{"formula": "Au6CdSb", "sg": "Pmm2", "xc": "PET-OMat-S (machine-learned potential)", "lowest zone-center optical phonon frequency (negative if imaginary) [cm^-1]": 37.19}
{"formula": "orthorhombic Cu₃PSe₄", "sg": "Pmn2₁", "case": "+2% uniaxial strain along [100]", "xc": "SevenNet-l3i5 (machine-learned potential)", "E_strain [meV per atom]": 1.103, "σ_uniaxial (tensile > 0) [GPa]": 0.841}
{"formula": "hexagonal ordered MoSe₁.₅Te₀.₅", "sg": "P6̄m2", "xc": "r²SCAN+D3(BJ)", "electron effective mass m* [m_0]": 0.71}
{"formula": "trigonal Pt₂VS₂Se₄", "sg": "P3m1", "case": "no spin", "xc": "DFT (LDA)", "DOS within ~0.4 eV of E_F [states/eV per atom]": 0.445}
{"formula": "orthorhombic Zn₃Cu₄", "sg": "Immm", "xc": "DFT-PBEsol", "mean atomic volume [Å3/atom]": 12.2}
{"formula": "SbAl4PAs4", "sg": "R3m", "xc": "MACE-MPA-0 (machine-learned potential)", "remark": "without LO-TO splitting", "top zone-centre optical mode [cm^-1]": 386}
{"formula": "hexagonal HfZr₄SiN₂", "sg": "P6̄m2", "xc": "SevenNet-0 (machine-learned potential)", "heat of formation [eV/atom]": -1.04}
{"formula": "Ag2ZnGeSe4", "sg": "I-42m", "xc": "DFT-r2SCAN", "ρ [g/cm^3]": 5.599, "mean nearest-neighbour (NN) spacing [Å]": 2.465, "a [Å]": 5.629, "lattice constant c [Å]": 12.54, "mean distance d_avg of the 4 nearest atoms from the Se site [Å]": 2.536}
{"formula": "VHfTaS6", "sg": "R3", "case": "on the lattice of VHfTaSe6", "xc": "rev-vdW-DF2", "magnetic moment [μB per atom]": 0.22}
{"formula": "tetragonal Al₃CuCo", "sg": "I4mm", "xc": "DFT-r2SCAN", "remark": "doubtful: a missing or small moment may come from starting with too little spin, or none", "ρ [g/cm^3]": 5.271, "mean nearest-neighbour (NN) spacing [Å]": 2.488, "a [Å]": 2.859, "lattice constant c [Å]": 15.68, "mean distance d_avg of the 14 nearest atoms from the Co site [Å]": 2.666}
{"formula": "orthorhombic NiTiSi₄", "sg": "F222", "case": "on the lattice of TiNiGe4", "xc": "vdW-DF", "DOS within ~0.2 eV of E_F [states/eV per atom]": 0.566}
{"formula": "CoPtNi3Al5", "sg": "I4mm", "case": "+1.5% biaxial strain in the (001) plane", "xc": "DFT-r2SCAN", "a [Å]": 4.088, "lattice constant c [Å]": 29.31, "ρ [g/cm^3]": 7.661, "mean nearest-neighbour (NN) spacing [Å]": 2.480, "shortest bond length from Al to its first coordination sphere [Å]": 2.458, "distance from aluminum to the furthest atom in its first coordination sphere [Å]": 2.891}
{"formula": "monoclinic AlNiCl₆", "sg": "C2/m", "case": "+4.5% biaxial strain in the (100) plane, other dimensions held", "xc": "HSEsol", "magnetic moment [μB per atom]": 0.12}
{"formula": "MgIn2Se2Te2", "sg": "C2", "case": "-2.4% biaxial strain in the (001) plane", "xc": "DFT-PBEsol", "harmonic mean of the directional hole effective masses [m_0]": 0.191, "E_strain [meV per atom]": 7.401, "average in-plane stress (σ_xx + σ_yy)/2 (tensile > 0) [GPa]": -1.590}
{"formula": "Pt2Co3Ni2Al7", "sg": "P2/m", "xc": "PBEsol+SOC", "DOS within ~0.4 eV of E_F [states/eV per atom]": 0.517, "largest local spin magnetic moment μ_spin [μ_B]": 0.534, "magnitude of the largest atomic orbital magnetic moment [μ_B]": 0.022}
{"formula": "orthorhombic Al₂Fe₃Si₄", "sg": "Cmcm", "xc": "HISS", "mean atomic volume [Å3/atom]": 11.8, "measured": "volume 12.81 Å³/atom (293 K, diffraction)"}
{"formula": "TiGeO4", "sg": "I41/amd", "xc": "SCAN+rVV10", "mean atomic volume [Å3/atom]": 10.4}
{"formula": "Nb15V", "sg": "Cmmm", "case": "+6.75% shear strain between [001] and [100]", "xc": "GFN1-xTB (tight binding)", "E_strain [meV per atom]": 12.39, "shearing stress [GPa]": 3.579}
{"formula": "cubic Al₃Ti", "xc": "DFT (LDA)", "mean atomic volume [Å3/atom]": 15.0}
{"formula": "GaAl5P6", "sg": "P31m", "xc": "GFN1-xTB (tight binding)", "mean atomic volume [Å3/atom]": 21.6}
{"formula": "tetragonal Cu₃V", "sg": "P4/mmm", "xc": "DFT-HSE06", "heat of formation [eV/atom]": 0.11}
{"formula": "orthorhombic Hg₃BeSeTe₃", "sg": "Amm2", "case": "at 1 GPa", "xc": "TASK", "median energy of optical excitations [eV]": 3.759}
{"formula": "hexagonal NiCaSi₂", "sg": "P6₃/mmc", "case": "-1% uniaxial strain along [0001]", "xc": "DFT-PBEsol", "theoretical energy band gap [eV]": 0.00}
{"formula": "cubic TiMg₆O₈", "sg": "Fm3̄m", "xc": "CAM-B3LYP", "remark": "without LO-TO splitting", "top zone-centre optical mode [cm^-1]": 702}
{"formula": "Zn2PAs3", "sg": "Cmc21", "xc": "DFT-PBEsol", "mean atomic volume [Å3/atom]": 21.4}
{"formula": "monoclinic NbHf₂Se₆", "sg": "C2/m", "case": "on the lattice of Hf2VSe6", "xc": "r²SCAN+D3(BJ)", "DOS within ~0.2 eV of E_F [states/eV per atom]": 0.339}
{"formula": "NbSi2", "sg": "P6/mmm", "xc": "r²SCAN+rVV10", "remark": "doubtful", "DOS within ~0.2 eV of E_F [states/eV per atom]": 0.586, "average Fermi velocity [10⁵ m/s]": 6.797}
{"formula": "trigonal BAl₂N₂As", "sg": "P3m1", "xc": "vdW-DF2", "heat of formation [eV/atom]": -0.93}
{"formula": "SnS₂", "case": "two-dimensional crystal, +1.2% biaxial strain in its plane", "xc": "DFT-r2SCAN", "harmonic mean of the directional hole effective masses [m_0]": 0.494, "E_strain [meV per atom]": 3.214, "average in-plane stress (tensile positive) [N/m]": 1.125}
{"formula": "Mo2STe3", "sg": "Pm", "xc": "r²SCAN+rVV10", "heat of formation [eV/atom]": -0.46}
{"formula": "orthorhombic PdPtCo₂", "sg": "Pmmm", "xc": "PET-OMat-S (machine-learned potential)", "remark": "without LO-TO splitting", "top zone-centre optical mode [cm^-1]": 213}
{"formula": "tetragonal InPd₂Pu₂", "sg": "P4/mbm", "xc": "PBEsol+SOC", "remark": "not the ground state", "magnetic moment [μB per atom]": 1.94}